[PBE+D3(BJ)] monoclinic BiSbSeTe2 [#12], (100)-plane biaxial strain: +3%: E(ε) − E(0) = 11.46 meV/atom, avg. in-plane stress (+ = tension) = 1.998 GPa
[PBE] GaTe, free-standing 2D crystal: average in-plane Young's modulus Y2D = 54.16 N/m
[WC] trigonal AlN3ScY [#156] (remark: doubtful: the gap is so narrow that the bands may be inverted): electron effective mass m* = 0.26 m₀
[GFN1-xTB (tight binding)] orthorhombic GeSi3 [#31], +3% biaxial strain in (010), no Poisson relaxation (remark: without LO-TO splitting): highest Γ-point phonon frequency = 388 1/cm [measured: Si0.75Ge0.25 (diamond-type random alloy, Fd-3m): highest zone-centre phonon = 502 cm⁻¹ (film, 300 K, Raman scattering)]